When 4H-silicon carbide [P6₃mc] is calculated with r2SCAN, the volume is 10.3 Å³/atom. In the lab, SiC (R3m) shows a volume of 10.33 Å³/atom (diffraction).
When cubic copper(I) iodide (CuI) [Fm3̄m] is calculated with r2SCAN+D4, the volume is 22.9 Å³/atom. As measured, CuI (F-43m) has a volume of 29.08 Å³/atom (diffraction).
We ran r2SCAN+rVV10 on BaIn2SiTe6 [I422] and found that its volume is 37.0 Å³/atom.
We ran r2SCAN on rhombohedral AgCdSb₂O₇ [R3m] and found that its volume is 12.4 Å³/atom.
We ran r2SCAN on BaLuCu4 [P6/mmm] and found that its volume is 20.9 Å³/atom.
When tetragonal TiSiAs [P4/nmm] is calculated with r2SCAN, the volume is 15.7 Å³/atom.
We ran r2SCAN+rVV10 on La2Ti2Ge2H3 [I4/mmm] and found that its volume is 16.2 Å³/atom.
We ran r2SCAN+rVV10 on orthorhombic Cs₂SnI₂Cl₂ [Fmm2] and found that its volume is 41.6 Å³/atom.
When tetragonal Mg₂HfNi₂ [I4mm] is calculated with r2SCAN, the volume is 16.5 Å³/atom.
We ran r2SCAN on orthorhombic TaWB₂ [Amm2] and found that its volume is 10.8 Å³/atom.
We ran r2SCAN+rVV10 on 4H-PbI2 [P63mc] and found that its volume is 42.4 Å³/atom. When it is measured, the volume is 41.84 Å³/atom (diffraction).
We ran r2SCAN on NaNO2 [Imm2] and found that its volume is 13.0 Å³/atom. Experimentally, it has a volume of 13.83 Å³/atom (diffraction).
We ran r2SCAN+rVV10 on orthorhombic SrMo₂N₃ [Cmmm] and found that its volume is 13.7 Å³/atom.
We ran BEEF-vdW on ZnZrF6 [R-3] and found that its volume is 15.8 Å³/atom.
When Li2Ba2P [P63/mmc] is calculated with r2SCAN, the volume is 37.5 Å³/atom.
We ran r2SCAN on rhombohedral Sr₈PN₃I₄ [R3̄m] and found that its volume is 29.0 Å³/atom.
We ran HSE06+D3 on chalcopyrite copper aluminum disulfide and found that its volume is 17.9 Å³/atom. Experiment gives it a volume of 18.38 Å³/atom (diffraction).
We ran r2SCAN+rVV10 on Pt3Ga7 [Im-3m] and found that its volume is 16.8 Å³/atom.
When tetragonal Ca₄CdO₅ [I4/m] is calculated with r2SCAN, the volume is 13.6 Å³/atom.
We ran PBE on orthorhombic barium monosilicide (BaSi) [Cmcm] and found that its volume is 31.6 Å³/atom. Experiment gives it a volume of 30.97 Å³/atom (diffraction).
We ran r2SCAN on trigonal Ba₂Sc₄Cu₁₁ [P3̄m1] and found that its volume is 21.5 Å³/atom.
When cubic ScZr₃ [Pm3̄m] is calculated with PBE, the volume is 23.2 Å³/atom.
We ran r2SCAN on tetragonal UAu₄Zn₂ [I4/mmm] and found that its volume is 18.4 Å³/atom.
When rhombohedral Cs₂PbB₆O₁₂ [R3̄c] is calculated with r2SCAN+rVV10, the volume is 13.5 Å³/atom.
We ran PBE on AlB2-type BaGa₂ and found that its volume is 29.5 Å³/atom.
When orthorhombic LiAl₃B₂O₈ [Pmc2₁] is calculated with r2SCAN, the volume is 8.1 Å³/atom.
When monoclinic KCu₃S₂ [C2/m] is calculated with r2SCAN, the volume is 17.8 Å³/atom. Experiment gives it a volume of 18.23 Å³/atom (diffraction).
When hexagonal PrNiSb [P6₃/mmc] is calculated with r2SCAN, the volume is 23.1 Å³/atom.
We ran r2SCAN on tetragonal RhPdCuSn [I4̄m2] and found that its volume is 14.9 Å³/atom.
When Li2PbZn3Cl12 [P-31m] is calculated with rev-vdW-DF2, the volume is 22.0 Å³/atom.
When YOBr [Pmmn] is calculated with r2SCAN, the volume is 24.7 Å³/atom.
We ran r2SCAN on NiCu2Zn3 [P-3m1] and found that its volume is 12.1 Å³/atom.